DFT results

zinc-blende CdTe in F-43m was studied in HSE06, where its calculated VBM–CBM gap equals 1.5 eV. Experiment gives it a band gap of 1.44 eV.